DFT results

vdW-DF2 gives Ru3Pt2NiAl2 (P4/mmm) (remark: doubtful: it includes the strain energy of another functional's geometry) a formation enthalpy of -0.1 eV/atom.
HSE gives TiNi2Au (P4/mmm) a calculated E_g of 0.0 eV.
PBEsol+U gives NpCr2Ge2 (No. 139) a DOS within ~0.2 eV of E_F of 1.701 states/eV per atom, a spin polarisation near the Fermi level of 77.86 % and a largest single-site spin moment (m_max) of 3.577 μB.
r²SCAN predicts that rock-salt GaTe (No. 225) has an atomic volume of 25 Å3/atom. When GaTe (C2/m) is measured, the volume is 29.94 Å³/atom (diffraction).
PET-OMat-S (machine-learned potential) gives CaCo3SiGe3O12 (No. 148) a bulk modulus of 194 GPa.
r²SCAN gives BeMg3SeTe3 (No. 38) a m_e* of 0.29 mₑ.
MACE-MPA-0 (machine-learned potential) predicts that MgFeRh4Al2 (P4/mmm) has an atomic volume of 14 Å3/atom.
r²SCANh gives cubic perovskite RbUO3 a calculated E_g of 2.6 eV.
GGA-PBEsol gives AgGaS2 (No. 160) (cell parameters taken from AgAlS2) a threshold energy for strong absorption (10 per micrometer) of 2.274 eV, an optical reflectance for 589 nm light of 33.13 %, an index of refraction n for 589 nm light of 3.676, an optical constant k at λ = 589 nm of 0.349, an index of refraction n for 193 nm light of 2.343 and an optical constant k at λ = 193 nm of 2.278. When unstrained AgGaS2 (chalcopyrite, I-42d) is measured, the refractive index is 2.4 (mid-infrared).
LDA predicts that WAs2 (No. 12) ((001) biaxial strain, ε = +2.4%) has a calculated E_g of 0.0 eV.
WC predicts that hcp Fe (P63/mmc) has an atomic volume of 10 Å3/atom. As measured, Fe (Im-3m) has a volume of 11.78 Å³/atom (diffraction).
r²SCAN predicts that Rb2Cu2STe (Amm2) (+1.5% uniaxial strain along [010]) has a calculated E_g of 1.7 eV.
WC gives Pd8Ga6SnGe (No. 146) a DOS within ~0.4 eV of E_F of 0.218 states/eV per atom.
rVV10 predicts that C6H18Si2Po (C2/c) has a formation enthalpy of -0.2 eV/atom.
BEEF-vdW gives MgZrRuRh (No. 215) a DOS within ~0.4 eV of E_F of 0.482 states/eV per atom.
r²SCAN gives CaPbSn2O6 (Fm-3m) an E − E(P4/mmm) of 4.07 meV atom⁻¹.